Simulation summary

We ran DFT-PBEsol on BaPbZr2O6 (Cm) and found that its theoretical bandgap energy is 3.42 eV. We ran HSE06@PBE on InGaPAs (Pm) (-1.2% biaxial strain in the (100) plane) and found that its theoretical bandgap energy is 1.22 eV. We ran HSEsol on VSnSe4 (P2/m) and found that its theoretical bandgap energy is 0.00 eV. Measurements on AlN (wurtzite, P63mc) find a band gap of 6.2 eV (300 K, direct). We ran revPBE on layered hexagonal AlN (started as P63/mmc) and found that its theoretical bandgap energy is 3.33 eV. When TaNbRu2 (P4/mmm) is calculated with DFT-PBE, the theoretical bandgap energy is 0.00 eV. When InSc2AlO6 (R3) (+1.5% biaxial strain in the (0001) plane) is calculated with DFT-PBE, the theoretical bandgap energy is 3.52 eV. When In2PAs (P-4m2) (+2.25% uniaxial strain along [001]) is calculated with DFT-r2SCAN, the theoretical bandgap energy is 0.43 eV. We ran DFT-PBE on a 2D form of GeSe (+1.6% uniaxial strain in its plane, at right angles to a shortest lattice vector, other dimensions held) and found that its theoretical bandgap energy is 2.21 eV. In experiments on Si3N4 (amorphous), the band gap is 5.0 eV (298 K). When willemite-II Si3N4 (I-43d) is calculated with HSE06@PBE, the theoretical bandgap energy is 5.54 eV. We ran GW (G0W0@PBEsol) on Zn2SSe (P3m1) (at 3 GPa) and found that its theoretical bandgap energy is 2.44 eV. When CaCdC2O6 (R-3) (+1.5% biaxial strain in the (10-10) plane, other dimensions held) is calculated with DFT-PBEsol, the theoretical bandgap energy is 3.36 eV. We ran DFT-PBEsol on TaW3Mo2 (Amm2) (+2.25% shear strain between [100] and [001]) and found that its theoretical bandgap energy is 0.00 eV. When Li2CaGeO4 (I-42m) (-1% biaxial strain in the (001) plane) is calculated with r2SCAN+rVV10, the theoretical bandgap energy is 4.95 eV. When CdZnW2O6 (R3) is calculated with DFT-PBE, the theoretical bandgap energy is 0.00 eV. We ran DFT-HSE06 on Sn2ZrTiO6 (P4mm) (at 2 GPa) (remark: doubtful: the step to a band edge, which was taken from another method's bands, may not hold here) and found that its theoretical bandgap energy is 2.78 eV. When Na3TaSe4 (I-43m) is calculated with HSE06@PBE, the theoretical bandgap energy is 2.58 eV. When Ge3Si3N8 (R3) (-4.5% biaxial strain in the (0001) plane) is calculated with PBE0@PBE, the theoretical bandgap energy is 5.58 eV. Measurements on WSe2 (P63/mmc) find a band gap of 1.3 eV (2H, time-resolved ARPES). When 2H-WSe2 (P6_3/mmc) is calculated with GW (G0W0@LDA) (remark: doubtful), the theoretical bandgap energy is 1.62 eV. When MoIr9 (P-6m2) is calculated with DFT-PBE, the theoretical bandgap energy is 0.00 eV. Experimentally, LaAlO3 (R-3c) has a band gap of 5.6 eV (single crystal, optical measurement). When rhombohedral LaAlO3 is calculated with DFT-PBE, the theoretical bandgap energy is 4.04 eV. We ran GW (G0W0@PBE) on ScAlP2 (P3m1) (on the lattice of GaAlP2) and found that its theoretical bandgap energy is 2.36 eV. As measured, SnS (Pnma) has a band gap of 1.05 eV (alpha-SnS, orthorhombic Pnma). When α-SnS (Pnma) is calculated with rVV10, the theoretical bandgap energy is 0.98 eV. We ran DFT-HSE06 on MgCd3S2Se2 (Amm2) (+2.4% biaxial strain in the (010) plane, other dimensions held) and found that its theoretical bandgap energy is 2.04 eV. We ran DFT-PBE on Al6SiGe (P-6m2) and found that its theoretical bandgap energy is 0.00 eV.